[mBEEF] ordered Mg0.5Zn0.5SiSbAs (space group C2): theoretical band gap = 0.9 eV
[HSE06 hybrid DFT] KCl2 (010) surface (space group C2/m), t_film = 8.7 Å: theoretical band gap = 3.6 eV
[DD-r2SCANH] ordered Cs0.5K0.5S (space group Imm2): theoretical band gap = 4.2 eV
[HSE06 hybrid DFT] vacancy-ordered double perovskite Cs2ZrCl6: theoretical band gap = 5.1 eV; vs measured: Cs2ZrCl6 (Fm-3m): optical gap = 4.77 eV (nanostructure, UV-visible absorption onset)
[vdW-DF-cx] ScBi2S4Cl (010) surface (space group C2/m), t_film = 9.8 Å: theoretical band gap = 0.8 eV
[DFT (PBEsol)] Co3Cu2 (space group R-3m): theoretical band gap = 0.0 eV
[DFT-LDA] MgScGa (space group F-43m), (110) surface, 9.0 Å film (remark: doubtful: the gap is so narrow that the bands may be crossed or inverted): theoretical band gap = 0.1 eV
[HSE06 hybrid DFT] Ba2PN3 (space group P-1): theoretical band gap = 2.9 eV